C18H16Cl2N4O2Se2 (space group P-1, triclinic)
functional: HSE06+D3
mean atomic volume: 11 Å³/atom

CuGaTi2O6 (space group R3), -3.6% biaxial strain in the (10-10) plane
functional: MACE-MPA-0 (machine-learned potential)
mean atomic volume: 10 Å³/atom

Ti5W4 (space group P-3m1, trigonal)
functional: GGA-PBEsol
mean atomic volume: 16 Å³/atom

MgSc3N (space group Cmmm, orthorhombic)
functional: MACE-MPA-0 (machine-learned potential)
mean atomic volume: 19 Å³/atom

YScZr6Cu4 (space group Amm2)
functional: r2SCAN meta-GGA
mean atomic volume: 20 Å³/atom

413 MAX phase Ti4AlN3, +1% equibiaxial strain in (10-10)
functional: HSE12s
mean atomic volume: 11 Å³/atom
experimental value: unstrained Ti4AlN3 (P63/mmc): volume 11.33 Å³/atom (diffraction)

BaSrO4 (space group C2/m, monoclinic), at 4 GPa
functional: PBEsol+D3(BJ)
mean atomic volume: 14 Å³/atom

La4Ti3O12 (space group R-3), at 3 GPa
functional: HSE06 hybrid DFT
mean atomic volume: 12 Å³/atom
experimental value: La4Ti3O12 (R-3) at ambient pressure: volume 12.33 Å³/atom (diffraction)

NbPt3 (space group I4/mmm, tetragonal)
functional: GGA-PBEsol
mean atomic volume: 15 Å³/atom
experimental value: NbPt3 (P21/m): volume 15.35 Å³/atom (diffraction)

La2Mg6SiGe (space group Amm2)
functional: r2SCAN meta-GGA
mean atomic volume: 24 Å³/atom

CdHgSeTe (space group Pmm2, orthorhombic), +2% equibiaxial strain in (010)
functional: Stillinger-Weber (force field)
mean atomic volume: 31 Å³/atom

HfCoGe (space group Pnma)
functional: r2SCAN meta-GGA
mean atomic volume: 15 Å³/atom

N2SeS2O2 (space group C2/c, monoclinic)
functional: rev-vdW-DF2
mean atomic volume: 18 Å³/atom

AgCuInGaSe4 (space group I-4), +1% biaxial strain in the (100) plane
functional: PET-OMat-S (machine-learned potential)
mean atomic volume: 26 Å³/atom

W3GaC2 (space group P63/mmc, hexagonal), -2.4% equibiaxial strain in (0001)
functional: GGA-PBEsol
mean atomic volume: 12 Å³/atom

HgInPSe (space group R3m)
functional: SOGGA
mean atomic volume: 27 Å³/atom

PbS (space group Pm-3m)
functional: DFT-LDA
mean atomic volume: 22 Å³/atom
experimental value: PbS (Fm-3m): volume 26.15 Å³/atom (diffraction)

NbZn4 (space group R-3m, rhombohedral)
functional: r2SCAN meta-GGA
mean atomic volume: 15 Å³/atom

BaRhWO6 (space group P312, trigonal)
functional: MACE-MPA-0 (machine-learned potential)
mean atomic volume: 16 Å³/atom

Ti2NbAl (space group P4/mmm, tetragonal)
functional: mBEEF
mean atomic volume: 17 Å³/atom

Sc4ZrFe5 (space group P4/mmm), at 2 GPa
functional: GGA-PBEsol
mean atomic volume: 15 Å³/atom

Ga4Al3Sb3As4 (space group Imm2)
functional: GGA-PBEsol
mean atomic volume: 25 Å³/atom

Zr4HfAlN6 (space group C2/m, monoclinic), -1% equibiaxial strain in (001)
functional: GGA-PBEsol
mean atomic volume: 12 Å³/atom

CoS (space group P63/mmc)
functional: r2SCAN meta-GGA
mean atomic volume: 15 Å³/atom

Au4Ag3CdIn (space group P1, triclinic)
functional: GGA-PBEsol
mean atomic volume: 18 Å³/atom

Hf2ZrSe4Te2 (space group P-3m1), +1% biaxial strain in the (0001) plane
functional: SCAN+rVV10
mean atomic volume: 27 Å³/atom

Y4SeTe5 (space group C2/m, monoclinic), -2.4% equibiaxial strain in (010)
functional: r2SCAN meta-GGA
mean atomic volume: 33 Å³/atom

Li2NbF6 (space group P-31m, trigonal)
functional: SCAN+rVV10
mean atomic volume: 10 Å³/atom
experimental value: volume 10.95 Å³/atom (diffraction)

Na2Nb2Se3O (space group P3m1, trigonal)
functional: MACE-MPA-0 (machine-learned potential)
mean atomic volume: 19 Å³/atom

CrB-type tungsten monoboride
functional: HSE06 hybrid DFT
mean atomic volume: 10 Å³/atom
experimental value: WB (I41/amd): volume 10.27 Å³/atom (diffraction)

B4NP2As (space group Pmm2)
functional: SevenNet-l3i5 (machine-learned potential)
remark: doubtful: it relaxed to a cell whose proportions differ from the given one's by over 8%
mean atomic volume: 11 Å³/atom

β-CoGa, -1.5% equibiaxial strain in (111)
functional: PET-OMat-S (machine-learned potential)
mean atomic volume: 12 Å³/atom
experimental value: unstrained CoGa (Pm-3m): volume 11.92 Å³/atom (diffraction)